First-principles data

With r²SCAN+rVV10, we obtain for tetragonal Mn₄As₂Te (I4̄m2, tetragonal) a formation energy of -0.41 eV/atom. Calculations on monoclinic PbCu₂O₃ (C2/c, monoclinic) with r2SCAN meta-GGA yield a formation energy of -0.89 eV/atom. Calculations on UAsSe (P4/nmm) with GGA-PBE yield a formation energy of -0.96 eV/atom. Calculations on YTa2Os3 (P4/mmm) with r2SCAN meta-GGA yield a formation energy of -0.37 eV/atom. Calculations on hexagonal LaRhSn (P6̄2m, hexagonal) with GGA-PBE yield a formation energy of -0.87 eV/atom. Calculations on LaCuZn (Pnma) with GGA-PBE yield a formation energy of -0.29 eV/atom. Calculations on rhombohedral ordered ZrTe₀.₅Se₀.₅ (R3m, rhombohedral) with r2SCAN meta-GGA yield a formation energy of -1.08 eV/atom. With r²SCAN+D4, we obtain for AlSbCl8 (Cmcm) a formation energy of -1.24 eV/atom. Calculations on tetragonal ThMnSiC (P4/nmm, tetragonal) with r2SCAN meta-GGA yield a formation energy of -0.53 eV/atom. Calculations on trigonal Zr₂CCl₂ (P3̄m1, trigonal) (spin-paired calculation) with r²SCAN+rVV10 yield a formation energy of -1.79 eV/atom. With PBE0, we obtain for rhombohedral SrMgHf₂O₆ (R3, rhombohedral) a formation energy of -3.32 eV/atom. With r2SCAN meta-GGA, we obtain for hexagonal BaCu₃Au₂ (P6/mmm, hexagonal) a formation energy of -0.24 eV/atom. With r²SCAN+U, we obtain for monoclinic lead cobalt tungstate (C2/m, monoclinic) a formation energy of -1.71 eV/atom. With r2SCAN meta-GGA, we obtain for HfVAl (Cm) a formation energy of -0.31 eV/atom. With r2SCAN meta-GGA, we obtain for trigonal ReOs₃B (P3̄m1, trigonal) a formation energy of -0.13 eV/atom. Calculations on monoclinic RbFeS₂ (C2/c, monoclinic) with r2SCAN meta-GGA yield a formation energy of -1.06 eV/atom. With r²SCAN+rVV10, we obtain for RbAgS2 (P4/mbm) a formation energy of -0.55 eV/atom. With r²SCAN+U, we obtain for monoclinic lithium manganese(III) oxide (Cm, monoclinic) a formation energy of -2.13 eV/atom. In experiments on LiMnO2 (Pmmn), the formation enthalpy is -839.4 kJ/mol (powder, 300 K). Calculations on BaSiO2Cl2 (P63/mmc) with r²SCAN+rVV10 yield a formation energy of -2.99 eV/atom. With r²SCAN+rVV10, we obtain for Na6Sn2Se7 (C2/c) a formation energy of -1.01 eV/atom. Calculations on Cu3O4 (Pnnm) with r2SCAN meta-GGA yield a formation energy of -0.62 eV/atom. Calculations on triclinic magnesium pyrosulfate (P1̄, triclinic) with r2SCAN meta-GGA yield a formation energy of -1.79 eV/atom. Calculations on monoclinic Ra₂BiCoO₆ (Cm, monoclinic) with r²SCAN+U yield a formation energy of -1.93 eV/atom. With r2SCAN meta-GGA, we obtain for monoclinic LaNiBi₂ (P2₁/m, monoclinic) a formation energy of -0.63 eV/atom. With r2SCAN meta-GGA, we obtain for GdMg8Ag (C2/m) a formation energy of -0.05 eV/atom. With r2SCAN meta-GGA, we obtain for monoclinic iridium(IV) sulfide (C2/m, monoclinic) a formation energy of -0.47 eV/atom. Experiment gives IrS2 (Pnma) a formation enthalpy of -138 kJ/mol. With r2SCAN meta-GGA, we obtain for orthorhombic Cr₂SbAsO₆ (Pmc2₁, orthorhombic) a formation energy of -1.69 eV/atom. With r2SCAN meta-GGA, we obtain for Au2Al2Sn (P63/mmc) a formation energy of -0.33 eV/atom. With rev-vdW-DF2, we obtain for GeH3Br (Cmc21) a formation energy of -0.08 eV/atom. Calculations on cubic SrMn₃O₄ (Pm3̄m, cubic) with r2SCAN meta-GGA yield a formation energy of -1.96 eV/atom. Calculations on CsAuTeO5 (Cmcm) with r2SCAN meta-GGA yield a formation energy of -1.03 eV/atom. With r2SCAN meta-GGA, we obtain for monoclinic Zn₃Sn₃As₂P₄ (Cm, monoclinic) a formation energy of -0.21 eV/atom.